| Compound | Space group | System | Functional | Remark | Result | experiment |
|---|---|---|---|---|---|---|
| β′-MoO3 | P21/c | (001) biaxial strain, ε = -1% | HSE06 | - | calculated smallest direct gap 2.620 eV | MoO3 (orthorhombic alpha-MoO3, Pnma): smallest direct gap 3.2 eV (nanostructure, diffuse reflectance spectroscopy) |
| K2NbO3F | I4mm | - | HSE06 | - | calculated smallest direct gap 4.002 eV | - |
| TaNbPt2 intermetallic | C2/m | - | PET-MAD-S 1.6 (machine-learned potential) | without LO-TO splitting | highest zone-center phonon 253 cm⁻¹ | - |
| YScSb2O8 | I-4m2 | - | LDA | doubtful: it includes the strain energy of another functional's geometry | formation energy -2.5 eV per atom | - |
| MgCN2 | R-3m | +2% biaxial strain parallel to (11-20), zero out-of-plane strain | PBEsol | - | calculated smallest direct gap 4.437 eV | - |
| Ga6InP4Sb3 | Cm | - | r²SCAN+D3(BJ)-ATM | - | volume 24 Å³ per atom | - |
| MgBaPH | P63mc | (0001) biaxial strain, ε = -2% | EV93 | - | mean electronic relative permittivity 6.113; long-wavelength refractive index (mean over directions) 2.473 | - |
| B-type Y2O3 | - | - | rev-vdW-DF2 | - | calculated smallest direct gap 4.219 eV | Y2O3 (Ia-3): band gap 5.7 eV |
| alpha-V2Zn2O7 | - | under uniaxial strain of -1.5% in the [001] direction, other dimensions fixed | PBEsol | - | calculated band gap 2.4 eV | - |
| CrRh4CuGa2 | P4/mmm | at 2.5 GPa | PBEsol | - | density of states within about 0.4 eV of the Fermi level 0.658 states/eV per atom; highest zone-centre vibration of the computed cell 277.3 cm⁻¹; largest spin moment on one atom 2.313 μB | - |
| Fe3Ge (iron germanide) | Pm-3m | +1.6% biaxial strain parallel to (001), zero out-of-plane strain | BLYP | - | density of states within about 0.2 eV of the Fermi level 0.897 states/eV per atom; mean Fermi velocity 2.592 10⁵ m/s; spin polarisation near the Fermi level -26.11 %; largest spin moment on one atom 2.313 μB; energy relative to the unstrained cell 5.386 meV/atom; mean in-plane stress, positive in tension 3.939 GPa | unstrained Fe3Ge (Pm-3m): ordered moment 2.2 μB (for Fe, magnetization and Mossbauer spectroscopy) |
| LaY2LuO6 (lanthanum yttrium lutetium oxide) | P3m1 | -1.5% biaxial strain parallel to (0001), zero out-of-plane strain | DSH+SOC | - | calculated smallest direct gap 6.974 eV | - |